First-principles data

Within MACE-MPA-0 (machine-learned potential), MoPd4 (space group I4/m, tetragonal) ((001) plane strained biaxially by +3%) is found to have a mean atomic volume of 16 A^3/atom.

Measurements on C10H4N4S4 (P21/c) at ambient pressure find an optical gap of 2.61 eV (powder, diffuse reflectance). Within LDA, C10H4N4S4 (space group P21/c) (at 4 GPa) is found to have a computed direct gap E_g,dir of 1.503 eV.

Within r2SCAN+D3(BJ), C10Br8N2 (space group P21/c, monoclinic) (external pressure of 3 GPa) is found to have an electron band mass of 1.66 m₀.

Within GGA-PBEsol, CoNiInSb (space group Pmma, orthorhombic) ((100) plane strained biaxially by +1.5%) is found to have an a of 4.914 angstrom, a length of lattice vector b of 4.008 angstrom, a lattice parameter c of 6.897 angstrom, a mass density of 8.659 g/cm3, a mean nearest-neighbour distance of 2.524 angstrom and a minimum first-shell distance around Ni of 2.457 angstrom.

C4O2Se4 (space group P21/c, monoclinic) ((010) plane strained biaxially by +0.75%) was studied in rVV10 (remark: doubtful), where its m_h* (harmonic average over directions) equals 2.519 m₀.

WCuRu3 (space group Cm) was studied in PET-OMat-S (machine-learned potential), where its G_H equals 108.4 GPa, its polycrystalline Young's modulus (Hill) equals 285.1 GPa, its isotropic Poisson ratio (VRH) equals 0.315, its longitudinal acoustic velocity (polycrystalline average) equals 5.529 km/s, its transverse wave speed c_T in a polycrystalline solid equals 2.875 km/s and its Debye temperature from elastic wave velocities equals 398.0 K.

SrGeS2 (space group P4/mmm, tetragonal) was studied in GAM, where its Debye temperature from elastic wave velocities equals 327.2 K.

UCo3 (space group R-3m, rhombohedral) ((0001) plane strained biaxially by +3%) was studied in CHGNet 0.3.0 (machine-learned potential), where its E(ε) − E(0) equals 14.18 meV per atom and its average in-plane normal stress (+ tensile, − compressive) equals 5.205 GPa.

Rb2LaSbTe3S (space group Pm, monoclinic) was studied in HSE06, where its mean atomic volume equals 38 A^3/atom.

KScTe4 (space group P4/nbm, tetragonal) was studied in GGA-PBEsol, where its enthalpy of formation equals -0.8 eV/atom.

Within PBEsol+DMFT, TiCuSiP (space group P4/nmm, tetragonal) (same cell size and shape as ZrCuSiP) is found to have a computed electronic band gap of 0.0 eV.

RbPtO6I (space group P-31m, trigonal) was studied in SevenNet-0 (machine-learned potential), where its transverse wave speed c_T in a polycrystalline solid equals 1.633 km/s and its Debye temperature from elastic wave velocities equals 210.1 K.

Ag3Zn8 (space group C2/m, monoclinic) was studied in HSE06, where its computed electronic band gap equals 0.0 eV.

Within RPA@r2SCAN, NaPdSb (space group P63/mmc) is found to have an enthalpy of formation of -0.4 eV/atom.

Within MACE-MPA-0 (machine-learned potential), ordered Ba1.5Sr0.5PbO4 (space group Amm2, orthorhombic) is found to have an enthalpy of formation of -2.1 eV/atom.

Within PET-OMat-S (machine-learned potential), Co3CuAl3 (space group R3m, rhombohedral) is found to have a G_H of 59.83 GPa, a polycrystalline Young's modulus (Hill) of 156.1 GPa, an elastic stiffness coefficient c11 of 207.2 GPa, an elastic stiffness coefficient c12 of 99.24 GPa, an elastic stiffness coefficient c13 of 79.04 GPa and an elastic stiffness coefficient c33 of 269.2 GPa.